DFT results

formula  symmetry  experiment  method  remark  total magnetic moment per atom [μB/atom]
Cu$_9$Mg$_2$Gd  P6$_3$/mmc  saturation moment per atom = 0.5833 μB (single crystal, in a saturating field, magnetisation isotherm)  r2SCAN meta-GGA  the magnetic order is undecided  0.00
ordered CdSe$_{0.5}$S$_{0.5}$  I$\bar{4}$2d  -  r²SCAN+rVV10  -  0.00
MnPbO$_3$  C2/c  -  r2SCAN meta-GGA  -  0.00
SnMgF$_6$  Fm$\bar{3}$m  -  r2SCAN meta-GGA  -  0.00
UPtSi  C2/m  -  r2SCAN meta-GGA  -  0.00
GaAs  -  -  r²SCAN+rVV10  -  0.00
GaLa$_2$P  Cmcm  -  r2SCAN meta-GGA  -  0.00
V2ZnC  P63/mmc  -  r2SCAN meta-GGA  -  0.00